Computed values

[revTPSS] tetragonal In₄AlSb₅ (I4̄m2, no. 119): volume = 34 Å³ per atom
[rVV10] orthorhombic KZnCl₃ (Cmc2₁, no. 36): volume = 29 Å³ per atom
[BEEF-vdW] rhombohedral Li₄SrBi₂ (R3̄m, no. 166): volume = 25 Å³ per atom
[PET-OMat-S (machine-learned potential)] trigonal Ag₃AuSn₂ (P3̄m1, no. 164): volume = 21 Å³ per atom
[SevenNet-l3i5 (machine-learned potential)] orthorhombic LaYCo₂Ge₂Si₄ (Amm2, no. 38): volume = 17 Å³ per atom
[DFT-PBEsol] Bi2ScAlO6 (R3), +1.5% biaxial strain in the (0001) plane: volume = 12 Å³ per atom
[DFT-r2SCAN] orthorhombic rubidium iodate (RbIO₃) (Pmn2₁, no. 31): volume = 19 Å³ per atom; vs measured: RbIO3 (Pm-3m): volume 18.47 Å³/atom (diffraction)
[DFT-r2SCAN] rhombohedral InAlN₂ (R3̄m, no. 166), at 5 GPa: volume = 10 Å³ per atom
[DFT-HSE06] Li2ZnSiSe4 (I-4): volume = 23 Å³ per atom
[DFT (LDA)] hexagonal dinickel phosphide: volume = 10 Å³ per atom; vs measured: volume 11.17 Å³/atom (diffraction)
[TM] tetragonal LiIn₂SbTe₂ (I4̄m2, no. 119), +0.75% biaxial strain in the (110) plane: volume = 33 Å³ per atom
[SG4] tetragonal Hg₂SnGeP₄ (I4̄, no. 82): volume = 23 Å³ per atom
[r²SCAN+SOC] cubic BaSrMgMoO₆ (F4̄3m, no. 216), at 20 GPa: volume = 11 Å³ per atom
[N12] CuPtSn8 (C222): volume = 23 Å³ per atom
[DFT-r2SCAN] Na2MgSnSe4 (I-4), at 2 GPa: volume = 27 Å³ per atom
[vdW-DF3-opt1] monoclinic W₂Re₂TeSSe₆ (Pm, no. 6): volume = 21 Å³ per atom